{"formula": "ordered W₀.₅Mo₀.₅", "sg": "C2/m", "case": "uniaxially strained by +0.5% along [010]", "xc": "EAM (force field)", "mean atomic volume [Å³ per atom]": 15.8}
{"formula": "ordered Ga₀.₅Al₀.₅N", "sg": "P3m1", "xc": "DFT (r2SCAN)", "mean atomic volume [Å³ per atom]": 10.9}
{"formula": "B₃N₈V₃", "sg": "Pm", "xc": "DFT (PBE)", "mean atomic volume [Å³ per atom]": 9.8}
{"formula": "Sr2HfZrO6", "sg": "P4/mmm", "xc": "SevenNet-0 (machine-learned potential)", "mean atomic volume [Å³ per atom]": 14.5}
{"formula": "MnZn₃", "sg": "Pm-3m", "xc": "DFT (PBEsol)", "remark": "not the ground state", "mean atomic volume [Å³ per atom]": 12.9, "measured": "volume = 14.38 Å³/atom (diffraction)"}
{"formula": "C₃Si₅", "sg": "P3m1", "xc": "DFT (PBEsol)", "mean atomic volume [Å³ per atom]": 12.4}
{"formula": "O₂PbSn", "sg": "P4mm", "xc": "PBE+D3(BJ)", "mean atomic volume [Å³ per atom]": 18.7}
{"formula": "Cu", "sg": "Fm-3m", "xc": "PET-MAD-S 1.6 (machine-learned potential)", "mean atomic volume [Å³ per atom]": 11.5, "measured": "volume = 11.49 Å³/atom (180 K, diffraction)"}
{"formula": "NbO₈Si₂Zr", "sg": "I-4m2", "xc": "SevenNet-0 (machine-learned potential)", "mean atomic volume [Å³ per atom]": 11.1}
{"formula": "Br₃Cl₃Cs₃KRb₂", "sg": "Cmm2", "xc": "DFT (PBE)", "mean atomic volume [Å³ per atom]": 36.5}
{"formula": "ordered Mo₀.₂₅W₀.₇₅", "sg": "Fm-3m", "xc": "DFT (LDA)", "mean atomic volume [Å³ per atom]": 15.3}
{"formula": "ordered GaP₀.₅As₀.₅", "sg": "R3m", "xc": "SevenNet-0 (machine-learned potential)", "mean atomic volume [Å³ per atom]": 22.2}